NiAuIn₄ [P4/mmm] was studied in OFR2, where its cell volume per atom equals 21.1 A^3/atom.
In₂B₄As₃N₃ [P3m1] was studied in r²SCAN+SOC, where its cell volume per atom equals 12.5 A^3/atom.
Within N12-SX, HgCdSSe [R3m] is found to have a cell volume per atom of 27.4 A^3/atom.
ordered Ge₀.₅Si₀.₅C [P6̄m2] was studied in HSE06+D3(BJ), where its cell volume per atom equals 14.0 A^3/atom.
Within SevenNet-0 (machine-learned potential), Cs₂Rb₆TeSe₃ [Fmm2] is found to have a cell volume per atom of 48.6 A^3/atom.
Within DFT (LDA), BaBi₂ZrO₆ [R3̄] (at 3 GPa) is found to have a cell volume per atom of 16.0 A^3/atom.
Within PET-OMAD-S+D3(BJ) (machine-learned potential), ScSiSe₃ [R3̄] is found to have a cell volume per atom of 22.0 A^3/atom.
TiNi [P4/nmm] was studied in AM05, where its cell volume per atom equals 13.1 A^3/atom. In the lab, TiNi (P21/m) shows a volume of 13.64 Å³/atom (diffraction).
Within DFT (r2SCAN), ordered Ga₀.₅Al₀.₅N [Pmmn] is found to have a cell volume per atom of 8.8 A^3/atom.
Ta₁₀NiPt [C2/m] was studied in EAM (force field), where its cell volume per atom equals 17.4 A^3/atom.
BaSn2O3 [Imma] was studied in DFT-PBEsol, where its cell volume per atom equals 21.1 A^3/atom.
Within DFT-PBEsol, CdZn3SeTe3 [Amm2] (-0.5% biaxial strain in the (010) plane) is found to have a cell volume per atom of 27.8 A^3/atom.
Within PET-MAD-S 1.6 (machine-learned potential), CsRb₂InBr₄ [P2/m] is found to have a cell volume per atom of 42.0 A^3/atom.
Within vdW-DF-cx, BaAu₂ZnGa [I4̄m2] is found to have a cell volume per atom of 22.3 A^3/atom.
YSeI [Pmmn] was studied in MACE-MPA-0+D3(BJ) (machine-learned potential), where its cell volume per atom equals 34.7 A^3/atom.
InPbSb₂ [R3̄m] was studied in hybrid DFT (HSE06), where its cell volume per atom equals 29.5 A^3/atom.